| compound | space group | system | functional | remark | result | experimental value |
|---|---|---|---|---|---|---|
| tetragonal TaTiPb2O6 | No. 123 | -1% strain applied along the [100] axis | PBEsol | - | lattice constant c 8.008 Å; density 9.707 g/cm³; mean distance to the nearest neighbour 2.126 Å; shortest distance from Pb to its first shell of neighbours 2.682 Å; longest distance from Pb to its first shell of neighbours 2.965 Å; mean transverse strain 0.255 % | - |
| rhombohedral V2Ti3CN4 | No. 166 | +1.2% strain applied along the [11-20] axis | LDA | - | lattice constant c 35.64 Å; density 5.856 g/cm³; mean distance to the nearest neighbour 2.059 Å; shortest distance from C to its first shell of neighbours 2.027 Å; longest distance from C to its first shell of neighbours 2.035 Å; mean transverse strain -0.299 % | - |
| AlB2N3 | P-6m2 | - | PBE+D3(BJ) | doubtful | lattice constant c 20.08 Å | - |
| tetragonal Cu2BaO2 | No. 141 | -1.5% biaxial strain parallel to (100) | r2SCAN | - | lattice constant c 9.908 Å; density 6.058 g/cm³; mean distance to the nearest neighbour 1.973 Å; shortest distance from Ba to its first shell of neighbours 2.562 Å; longest distance from Ba to its first shell of neighbours 2.909 Å; strain normal to the (100) plane 1.553 % | unstrained Cu2BaO2 (I41/amd): a = 5.722, c = 10.064 Å (diffraction) |